Compound & Symmetry & System & Method & V/N [Å^3/atom] & lab value \\
\hline
MgZnO2 & R3m & -1.2% uniaxial strain along [11-20] & DFT (LDA) & 11.6 & - \\
TaMoS2Se2 & P3m1 & -2.25% biaxial strain in the (0001) plane & PBE+D3(BJ) & 18.6 & - \\
ZnPbO3 & C2/m & - & MACE-MPA-0+D3(BJ) (machine-learned potential) & 13.9 & - \\
Cd8SSeTe6 & #25 & +1% biaxial strain parallel to (100) & DFT-PBE & 34.0 & - \\
CaNaO2 & #123 & - & SevenNet-0 (machine-learned potential) & 14.0 & - \\
zinc(II) selenide (ZnSe) & #194 & - & PBE+D4 & 18.8 & ZnSe (F-43m): volume = 22.55 Å³/atom (diffraction) \\
4H-tin(IV) sulfide & #186 & - & PBE+D3(BJ) & 22.6 & - \\
ZnSnO3 & C2/m & +1.6% biaxial strain in the (100) plane & rigid-ion Morse (force field) & 12.3 & - \\
WGeSi & #72 & - & DFT-PBEsol & 14.2 & - \\
tantalum(V) oxide (Ta2O5) & #25 & -0.8% biaxial strain parallel to (001) & DFT (LDA) & 12.0 & unstrained Ta2O5 (Pmmm): volume = 12.73 Å³/atom (diffraction) \\
L12 titanium trialuminide & - & - & MACE-MPA-0 (machine-learned potential) & 15.5 & - \\
Na2Ni2F7 & #74 & - & PBE+U & 12.6 & - \\
Li2ZrTeO6 & #146 & +0.8% biaxial strain parallel to (0001) & LDA+SOC & 10.5 & unstrained Li2ZrTeO6 (R3): volume = 10.69 Å³/atom (diffraction) \\
HgCdC2O6 & #148 & - & DFT-PBE & 12.5 & - \\
NaMgCrF6 & #150 & - & PBE+U & 12.3 & - \\
Co2Al13Sn & #38 & - & DFT-PBE & 16.1 & - \\